Calculated properties

| crystal | space group | system | functional | remark | result | lab value |
|---|---|---|---|---|---|---|
| LiDyS$_2$ | R$\bar{3}$m | - | GGA-PBE | - | a-axis lattice constant 3.911 Å; length of lattice vector c 18.51 Å; density ρ 4.745 g/cm³; average nearest-neighbor distance 2.733 Å | a = 3.897, c = 18.47 Å |
| PbSnTe$_2$ | P4/mmm | [001] axis strained uniaxially by +2.4% | PET-OMat-S (machine-learned potential) | - | mean atomic volume 35.0 Å^3/atom | - |
| In2GaSb3 | Imm2 | - | GGA-PBEsol | - | G$_{VRH}$ 23.41 GPa; Young's modulus E in the Hill approximation 59.91 GPa; Hill-averaged Poisson ratio 0.280; theoretical Vickers hardness (H$_v$, empirical model) 3.535 GPa; polycrystalline longitudinal sound velocity 3.676 km s⁻¹; speed of sound (shear waves, polycrystal) 2.034 km s⁻¹ | - |
| PtIrSi | F$\bar{4}$3m | - | SevenNet-l3i5 (machine-learned potential) | - | G$_{VRH}$ 46.69 GPa; Young's modulus E in the Hill approximation 131.3 GPa; second-order elastic constant C$_{11}$ 295.2 GPa; second-order elastic constant C$_{12}$ 201.2 GPa; second-order elastic constant C$_{44}$ 46.47 GPa; Hill-averaged Poisson ratio 0.406 | - |
| paraguanajuatite (Bi$_2$Se$_3$) | - | +1% isotropic strain within the (0001) plane | PBE0 | - | calculated energy gap 1.01 eV | unstrained Bi2Se3 (quintuple-layer structure, R-3m): band gap 0.3 eV (ARPES) |
| t-HfO$_2$ | - | +3% strain along [001], no Poisson relaxation | GGA-PBEsol | doubtful | strain energy E$_s$ 8.688 meV per atom | - |
| In3P2As | P3m1 | - | DFT-LDA | - | E$_f$ -0.22 eV/atom | - |
| ScNbO4 | Pmn21 | -3% uniaxial strain along [001] | GGA-PBEsol | - | strain energy E$_s$ 7.748 meV per atom; σ (uniaxial, tension positive) -7.199 GPa | - |
| Li$_2$Mn$_3$RhO$_8$ | R$\bar{3}$m | - | PBE+U | - | a-axis lattice constant 5.947 Å; length of lattice vector c 14.57 Å | - |
| GaS | R3m | - | PET-MAD-S 1.6+D3(BJ) (machine-learned potential) | without LO-TO splitting | highest optical phonon frequency at Γ 365 cm⁻¹ | GaS (3-layer polytype, R3m): highest zone-centre phonon 358.7 cm⁻¹ (nanostructure, Raman) |
| MgSiN$_2$ | P3m1 | - | SevenNet-l3i5 (machine-learned potential) | - | second-order elastic constant C$_{44}$ 46.77 GPa; Hill-averaged Poisson ratio 0.317; polycrystalline longitudinal sound velocity 9.151 km s⁻¹; speed of sound (shear waves, polycrystal) 4.739 km s⁻¹; Debye characteristic temperature from elastic data 705.7 K | MgSiN2 (Pna21): Poisson's ratio 0.237 (ceramic), longitudinal speed of sound 10.33 km/s (polycrystal), transverse speed of sound 5.99 km/s (polycrystal), Debye temperature 900 K (polycrystal, from elastic constants) |
| Ba$_2$RuTaO$_6$ | P4/mmm | - | MACE-MPA-0 (machine-learned potential) | - | frequency of the lowest Γ-point optical mode (negative values denote imaginary frequencies) 87.11 cm⁻¹ | - |
| RbNaF2 | R-3m | on the lattice of CsNaF2 | PBE+D4 | - | calculated energy gap 5.10 eV | - |
| Zn$_7$S$_6$Se | Imm2 | - | Stillinger-Weber (force field) | - | frequency of the lowest Γ-point optical mode (negative values denote imaginary frequencies) 49.01 cm⁻¹ | - |
| FeCoF$_4$ | Cmmm | [010] axis strained uniaxially by -2.4% | GGA-PBE | doubtful | frequency of the lowest Γ-point optical mode (negative values denote imaginary frequencies) 75.77 cm⁻¹ | - |
| kalsilite (KAlSiO$_4$) | P6$_3$ | -2% isotropic strain within the (0001) plane | GGA-PBEsol | without LO-TO splitting | highest optical phonon frequency at Γ 1096 cm⁻¹ | - |